Simulation summary

BaGa2H2 (P-3m1, no. 164) was studied in mBEEF, where its volume equals 18 A^3/atom. Experiment gives it a volume of 17.40 Å³/atom (diffraction). Li2TlAlSe4 (I-4, no. 82) was studied in MS2, where its volume equals 25 A^3/atom.